compound	space group	functional	remark	result	measured
LaY3Ag4Te8	P1	HSE06	-	mass density 6.258 g/cc; mean NN distance 2.918 Å; lattice constant a 4.642 Å; b 7.196 Å; lattice constant c 14.76 Å; average distance between Y and its 9 nearest neighbours 3.308 Å	-
AuSiP2	P-4m2	PET-OMat-S (machine-learned potential)	-	ΔE_f -0.12 eV atom⁻¹	-
InBiTe2	R3m	MACE-MPA-0 (machine-learned potential)	without LO-TO splitting	top zone-centre optical mode 123 1/cm	-
AgNaSe	P63/mmc	GGA-PBEsol	-	mean atomic volume 21.9 Å³ per atom	-
Gd2S3-type O3Sc2	-	SevenNet-l3i5 (machine-learned potential)	-	ΔE_f -3.39 eV atom⁻¹	O3Sc2 (cubic, Ia-3): formation enthalpy = -1908.3 kJ/mol (298 K)
BiGa3In3P5	Cm	HSEsol	-	m_e* 0.09 m_e	-
As2Co4GeSiY2	Amm2	OFR2	-	total magnetic moment per atom 0.26 Bohr magnetons per atom	-
As2Ga7Sb5	R3m	GGA-PBEsol	-	mean atomic volume 26.9 Å³ per atom	-
AgB	I4/mmm	SevenNet-l3i5 (machine-learned potential)	-	mean atomic volume 14.7 Å³ per atom	-
NiSi	Pmmn	r²SCAN	without LO-TO splitting	top zone-centre optical mode 422 1/cm	NiSi (Pnma): highest zone-centre phonon = 398 cm⁻¹ (film, Raman scattering at room temperature)
CuInNbNi	F-43m	PET-OMat-S (machine-learned potential)	-	mean atomic volume 15.2 Å³ per atom	-
Cs2CdO2	I4/mmm	M11	-	calculated minimum direct band gap 7.846 eV	-